## K2SiO3 (Cmc2_1)
MACE-MPA-0 (machine-learned potential) results
volume per atom: 17.5 Å³/atom
experimental value: K2SiO3 (P21/c): volume = 16.80 Å³/atom (diffraction)

## CsCl-type CoSi (Pm-3m)
DFT (LDA) results
magnetization M: 0.02 μB/atom

## rock-salt ScN (Fm-3m), [110]–[001] shear strain: +1.12%
PET-OMat-S (machine-learned potential) results
remark: without LO-TO splitting
highest phonon wavenumber at q = 0 (without LO–TO splitting): 280 cm⁻¹
experimental value: ScN (Fm-3m): highest zone-centre phonon = 340.7 cm⁻¹ (film, spectroscopic ellipsometry)

## Ni5PtFeMn (Imma)
PET-OMat-S (machine-learned potential) results
G_Hill: 92.45 GPa
Young's modulus (Voigt–Reuss–Hill average): 236.5 GPa
largest normal-mode wavenumber at the simulation cell's Brillouin-zone center: 271.6 cm⁻¹
configurational energy (Amm2 ordering taken as zero): -0.883 meV per atom
ν (Hill average): 0.279
longitudinal sound speed in the polycrystalline material: 5.366 km s⁻¹